First-principles data

When PtNiSi<sub>2</sub> (space group #26) is calculated with GGA-PBE, the DOS within ~0.2 eV of E<sub>F</sub> is 0.237 states/eV per atom.
We ran LDA on CdHgZn<sub>2</sub>Se<sub>2</sub>S<sub>2</sub> (space group #6) and found that its enthalpy of formation is -0.58 eV/atom.
We ran r²SCAN on the (010) surface of Mg3Zn2O5 (space group Immm) (8.6 Å film) and found that its surface energy σ is 0.99 J/m^2.
When InSb3Se6 (space group Cm) is calculated with PBE+D3(BJ), the a is 6.961 Å, the cell parameter along the b axis is 4.019 Å and the c is 18.68 Å.
In the lab, bulk Ga2O3 (α (corundum), R-3c) shows a smallest direct gap of 5.3 eV. When the (0001) surface of α-Ga2O3 (space group R-3c) (9.0 Å film) is calculated with GGA-PBEsol, the computed minimum vertical band gap is 2.963 eV.
Experiment gives ZrSSe (P-3m1) a band gap of 1.46 eV (single crystal, n-type, approximate). When an atomically thin sheet of ZrSSe (space group #156) (N = 3 layers) is calculated with PBE+D3(BJ), the computed band gap E<sub>g</sub> is 0.47 eV.
Experimentally, Ag (P63/mmc) has a volume of 17.81 Å³/atom (diffraction). When hcp silver (space group #194) is calculated with SCC-DFTB (tight binding), the average volume per atom is 19.3 Å³ per atom.
We ran rev-vdW-DF2 on a neutral missing S atom (v<sub>S</sub>) in WMoS<sub>2</sub>Te<sub>2</sub> (space group #187) (24 atoms/cell) (remark: doubtful: the moment doesn't fit the electron count, so bands are partly filled on this k-mesh) and found that its net magnetic moment of the simulation cell (spin only) is 0.585 Bohr magnetons and its largest single-site spin moment (m<sub>max</sub>) is 0.174 Bohr magnetons.
We ran GGA-PBE on the (010) surface of PdNiSi2 (space group P21/m) (5.1 Å film) and found that its average nearest-neighbor distance is 2.289 Å, its slab thickness between the outermost nuclei is 3.376 Å and its shortest interatomic distance d<sub>min</sub> is 2.228 Å.
When YScIn<sub>2</sub>N<sub>4</sub> (space group #8) is calculated with r²SCAN, the computed minimum vertical band gap is 1.832 eV.
We ran RPBE on ordered AlAs<sub>0.5</sub>P<sub>0.5</sub> (space group #115) (remark: doubtful: it includes the strain energy of another functional's geometry) and found that its AlP–AlAs mixing energy (F-43m endmembers as reference) is 9.048 meV/atom.
We ran rVV10 on TaSiAs(100) (space group #129) (8.7 Å thick) and found that its DOS within ~0.2 eV of E<sub>F</sub> is 0.466 states/eV per atom.
When a neutral missing Si atom (v<sub>Si</sub>) in B20 cobalt monosilicide (space group #198) (32 atoms/cell) is calculated with r²SCAN (remark: doubtful: the result may have an error that comes from the set-up or the analysis), the average outward relaxation of the first-neighbor shell around the defect is -0.018 Å.
When Li<sub>4</sub>RhH<sub>4</sub> (space group #87) is calculated with r²SCAN, the DOS within ~0.2 eV of E<sub>F</sub> is 0.125 states/eV per atom.
We ran vdW-DF2 on substitutional S on the F site (S<sub>F</sub>) in chromium(III) fluoride (space group #167) (substitution level 1/24) and found that its computed widest DOS gap near the Fermi level E<sub>F</sub> is 1.115 eV and its computed E<sub>gap</sub> (HOMO-LUMO) is 1.115 eV.
We ran optB88-vdW on the (001) surface of WMo2 (space group Fmmm) (13.3 Å film) and found that its electron work function is 4.79 eV.
We ran SevenNet-l3i5+D3(BJ) (machine-learned potential) on substitutional N on the O site (N<sub>O</sub>) (site 4 of 4) in Ba<sub>2</sub>SrHf<sub>3</sub>O<sub>9</sub> (space group #65) (substitution level 1/18) and found that its ΔE<sub>sub</sub> is 5.30 eV.
We ran GGA-PBEsol on TiW<sub>4</sub>(100) (space group #12) (19.2 Å thick) and found that its DOS within ~0.2 eV of E<sub>F</sub> is 0.735 states/eV per atom.
We ran r²SCAN on substitutional Sb on the Si site (Sb<sub>Si</sub>) (site 1 of 2) in TiSiC<sub>2</sub> (space group #156) (substitution level 1/8) (remark: doubtful) and found that its ΔE<sub>sub</sub> is 2.65 eV.
We ran PET-OMat-S (machine-learned potential) on the neutral H interstitial (H<sub>i</sub>) in ordered Sn<sub>0.2</sub>Ge<sub>0.8</sub> (space group #12) (Ge-rich environment, 30 atoms per supercell) and found that its formation enthalpy is 0.87 eV.
When K<sub>2</sub>BiAsSnS<sub>6</sub> (space group #143) is calculated with LDA, the static dielectric constant κ is 19.0.
When ThCr2Si2-type BaRh<sub>2</sub>As<sub>2</sub>(101) (space group #139) (11.5 Å thick) is calculated with PET-MAD-S 1.6 (machine-learned potential), the surface energy σ is 0.91 J/m^2.
When GeSi<sub>4</sub>C(010) (space group #44) (7.3 Å thick) is calculated with GGA-PBE (remark: doubtful: it includes the strain energy of another functional's geometry), the surface energy σ is 1.21 J/m^2.
When N substituting for O (site 6 of 6) in MgCdZn4O6 (space group P3m1) (5.56% N) is calculated with GGA-PBEsol (remark: doubtful: the moment doesn't fit the electron count, so bands are partly filled on this k-mesh), the net magnetic moment of the simulation cell (spin only) is 0.845 Bohr magnetons and the largest single-site spin moment (m<sub>max</sub>) is 0.278 Bohr magnetons.
When Ge substituting for Al in a sheet of AlN (1 in 16) is calculated with WC (remark: doubtful: the k-mesh, or the interpolation on it, may be too coarse), the net magnetic moment of the simulation cell (spin only) is 0.489 Bohr magnetons and the largest single-site spin moment (m<sub>max</sub>) is 0.032 Bohr magnetons.
When S substituting for N in H4NF (space group P63mc) (1 in 6) is calculated with LDA (remark: doubtful), the net magnetic moment of the simulation cell (spin only) is 0.333 Bohr magnetons and the largest single-site spin moment (m<sub>max</sub>) is 0.004 Bohr magnetons.
When In<sub>2</sub>Ga<sub>4</sub>P<sub>2</sub>Sb<sub>3</sub>As (space group #1) is calculated with PET-OMAD-S (machine-learned potential), the bulk modulus is 55 GPa.
When pyrite-type palladium diselenide is calculated with RPBE, the DOS within ~0.4 eV of E<sub>F</sub> is 0.564 states/eV per atom.
We ran GGA-PBE on the (11-20) surface of AuInSeTe (space group R3m) (9.1 Å film) and found that its computed band gap E<sub>g</sub> is 0.71 eV.
When InGaNAs(11-20) (space group #156) (3.8 Å thick) is calculated with LDA, the computed band gap E<sub>g</sub> is 1.61 eV.
We ran LDA on AlB<sub>3</sub>P<sub>2</sub>As<sub>2</sub> (space group #160) and found that its bulk modulus is 128 GPa.
We ran r²SCAN on HfNi<sub>2</sub>Si<sub>2</sub>(100) (space group #139) (5.6 Å thick) (remark: doubtful: it includes the strain energy of another functional's geometry) and found that its surface energy σ is 2.40 J/m^2.